First-principles data

In₅Al₃N₄Sb₄ in R3m, No. 160
functional: GGA-PBEsol
atomic volume: 20.5 Å^3/atom

TiFeO₃ in Amm2, No. 38
functional: PBEsol+DMFT
long-time d-shell moment in the paramagnet (maximum over sites): 3.816 μ_B
maximum equal-time d-shell moment: 3.847 μ_B

MoNi₂Ga in P4/mmm, No. 123, same cell size and shape as MoNi₂Al
functional: BEEF-vdW
remark: doubtful
⟨v_F⟩: 3.336 10⁵ m/s

LiHfIrSn in F-43m, No. 216
functional: LDA
atomic volume: 16.0 Å^3/atom

CeAgO in P4/nmm
functional: GGA-PBEsol
density of states N(E) averaged over approximately E_F ± 0.2 eV: 2.311 states/eV per atom
degree of spin polarisation around E_F: 79.12 %
Voigt–Reuss–Hill shear modulus: 32.48 GPa
Young's modulus E in the Hill approximation: 84.89 GPa
second-order elastic constant C11: 128.1 GPa
second-order elastic constant C12: 44.99 GPa

Pd2AuIn4 in C2/m, +1.5% shear strain between [010] and [001]
functional: r²SCAN
density of states N(E) averaged over approximately E_F ± 0.2 eV: 0.389 states/eV per atom
energy difference ΔE with respect to the unstrained lattice: 0.518 meV per atom
tangential stress: 0.496 GPa

NbBSe in R-3m, +1.5% uniaxial strain along [1-100]
functional: r²SCAN+D3(BJ)
atomic volume: 15.1 Å^3/atom

HfV₂Si₆ in C222, No. 21
functional: GGA-PBEsol
density of states N(E) averaged over approximately E_F ± 0.2 eV: 0.305 states/eV per atom
Voigt–Reuss–Hill shear modulus: 134.1 GPa
Young's modulus E in the Hill approximation: 318.2 GPa
Poisson's ratio (Hill): 0.186
longitudinal acoustic velocity (polycrystalline average): 7.553 km/s
v_t (polycrystal): 4.689 km/s

Cs₅HBr₄ in I4/m, No. 87
functional: r²SCAN
ω_max(Γ) of the simulation cell: 417.6 cm-1

Zr₂NbAuN in P4/mmm, No. 123
functional: PBEsol+DMFT
long-time d-shell moment in the paramagnet (maximum over sites): 0.169 μ_B
maximum equal-time d-shell moment: 1.726 μ_B
QP mass enhancement: 1.065

Sr2Co2GaGe in P4mm, on the lattice of Sr2Ir2GaGe
functional: SevenNet-l3i5 (machine-learned potential)
remark: doubtful: it relaxed to a cell whose proportions differ from the given one's by over 8%
lowest ω_opt(Γ) (< 0 if imaginary): 51.89 cm-1

Rb₂Au₂Se₃S in Amm2, No. 38
functional: HSE
calculated band gap: 1.93 eV

ZrAuAl in F-43m, No. 216, +2% (001) biaxial strain
functional: GGA-PBEsol
calculated direct band gap: 0.331 eV

BeMg₂CdTe₄ in Cm, No. 8
functional: HSE
remark: doubtful: it includes the strain energy of another functional's geometry
enthalpy of mixing ΔH_mix from the Cm end members BeCd₃Te₄ and BeMg₃Te₄: 2.026 meV per atom

Y₂SiTe in I4₁/amd, No. 141
functional: r²SCAN
mass per unit volume: 5.027 g/cc
average nearest-neighbor distance: 2.899 angstrom
lattice parameter a: 6.029 angstrom
cell length c: 12.12 angstrom
mean bond length between the Te site and its 6 nearest neighbours: 3.080 angstrom

La4Se5S in Pm
functional: HSE
mass per unit volume: 5.462 g/cc
average nearest-neighbor distance: 2.921 angstrom
lattice parameter a: 8.212 angstrom
unit-cell edge length b: 4.263 angstrom
cell length c: 8.548 angstrom
angle between the a and c axes of the conventional cell: 93.60 degrees

Ga₂AlAsSb₂ in I-4m2, No. 119, -3% strain along [110], no Poisson relaxation
functional: mBEEF
calculated band gap: 0.00 eV

CsRbAuCl in F-43m
functional: OFR2
m_h* (harmonic average over directions): 1.669 m_0

La₂InGa₃Al₄ in Amm2, No. 38, +1.6% strain along [001], no Poisson relaxation
functional: PBEsol+SOC
density of states N(E) averaged over approximately E_F ± 0.2 eV: 0.512 states/eV per atom

BaNi₂Pb₂O₇ in I4/mmm, No. 139
functional: r²SCAN
remark: not the ground state
E_f: -1.33 eV per atom

CuGePTe in R3m, No. 160
functional: GGA-PBEsol
remark: without LO-TO splitting
ω_max(Γ): 350 cm-1

L12 Ni₃Ge in Pm-3m, No. 221, -1.5% (111) biaxial strain
functional: LDA
atomic volume: 10.4 Å^3/atom

Ca2AuBi in Fm-3m, -2.25% biaxial strain in the (001) plane
functional: HSE
remark: doubtful: the gap is so narrow that the bands may be crossed or inverted
calculated band gap: 0.04 eV

BaCaBiTaO₆ in R3, No. 146
functional: SOGGA11
remark: doubtful
m_h* (harmonic average over directions): 0.890 m_0

W2STeSe2 in Cm
functional: HSE
calculated band gap: 1.14 eV

hexagonal-diamond Ge in P63/mmc, +2% uniaxial strain along [1-100]
functional: MACE-MPA-0 (machine-learned potential)
remark: without LO-TO splitting
ω_max(Γ): 272 cm-1
expt.: unstrained Ge (4-layer polytype, P63/mmc): highest zone-centre phonon = 299 cm⁻¹ (powder, Raman)

CuMg₂As₂O₈ in P-1, No. 2
functional: TPSSh
largest single-site spin moment (m_max): 0.692 μ_B

BaZrP₂O₈ in P-3m1, No. 164
functional: r²SCAN+D3(BJ)
atomic volume: 15.0 Å^3/atom

LaNiAl in C2/m
functional: MACE-MPA-0 (machine-learned potential)
remark: without LO-TO splitting
ω_max(Γ): 287 cm-1